| Formula | Space group | Case | Functional | Volume [Å³ per atom] | experiment |
|---|---|---|---|---|---|
| orthorhombic K4IBrCl2F4 | Amm2, #38 | - | rev-vdW-DF2 | 24.2 | - |
| tetragonal Ag4Pt4Pd | I4/mmm, #139 | - | DFT (PBEsol) | 15.5 | - |
| Hg3In3As2PSe3 | Cm | +3% biaxial strain in the (010) plane | hybrid DFT (HSE06) | 29.5 | - |
| rhombohedral Al3WTa2 | R-3m, #166 | - | optB86b-vdW | 16.0 | - |
| tetragonal AgY2In | P4/mmm, #123 | - | r²SCAN+SOC | 25.2 | - |
| cubic monocalcium silicate perovskite | - | ε_[001] = -1%, uniaxial | MACE-MPA-0+D3(BJ) (machine-learned potential) | 9.1 | unstrained CaSiO3 (P-1): volume 12.18 Å³/atom (diffraction) |
| cubic CoCa4 | Pm-3m, #221 | - | r²SCAN+rVV10 | 33.5 | - |
| cubic Zr4C3N | Pm-3m, #221 | - | DFT (r2SCAN) | 12.8 | - |
| hexagonal calcia | P6_3/mmc, #194 | - | DFT (LDA) | 13.0 | CaO (Fm-3m): volume 13.91 Å³/atom (diffraction) |
| monoclinic Pt3PdSe4 | C2/m, #12 | - | SOGGA | 18.2 | - |
| V2Ni2PtPd | Pmm2 | - | DFT (PBEsol) | 12.6 | - |
| orthorhombic ZnHg3SeTe3 | Pmm2, #25 | biaxial ε_∥ = +2.4%, (001) plane | DFT (r2SCAN) | 32.6 | - |